Q: What does RS-DDH give for calcite-type AlBO3 (R-3c)?
A: The calculated band-gap energy is 9.27 eV.

Q: What does LDA (VWN) give for Ti6CoNi (P-6m2)?
A: The calculated band-gap energy is 0.00 eV.

Q: What does GGA-PBEsol give for Ti₄CoNiAl₅ (Pm)?
A: The calculated band-gap energy is 0.00 eV.

Q: What does DD-RSH-CAM give for Sc₄TeSe₅ (C2)?
A: The calculated band-gap energy is 1.84 eV.

Q: What does r²SCAN give for CrSbS2 (C2/m)?
A: The calculated band-gap energy is 0.00 eV.

Task: estimate the HSE result for orthorhombic TaNi₃.
Answer: calculated band-gap energy 0.00 eV

Q: What does GGA-PBEsol give for TaVNi₆ (Pmm2) (+3.6% biaxial strain parallel to (010))?
A: The calculated band-gap energy is 0.00 eV.

Q: What does HSE12 give for CaSbAsO₆ (P312)?
A: The calculated band-gap energy is 5.63 eV.

Q: What does HSE06+D3 give for skippenite (Bi2Se2Te) (R-3m) (+3.6% uniaxial strain along [0001], other dimensions held)?
A: The calculated band-gap energy is 1.52 eV.
In the lab, unstrained Bi2Se2Te (alloy, R-3m) shows a band gap of 0.25 eV (ARPES at 10-80 K).

Task: estimate the WC result for NaCuBi₂O₂S₂ (P-4m2).
Answer: calculated band-gap energy 0.74 eV

Q: What does PBEsol+D3(BJ) give for InGa₅AsSb₅ (P3m1) (+1.2% uniaxial deformation along [0001])?
A: The calculated band-gap energy is 0.00 eV.

Q: What does GGA-PBEsol give for MnFeF₆ (R-3) (remark: not the ground state)?
A: The calculated band-gap energy is 0.00 eV.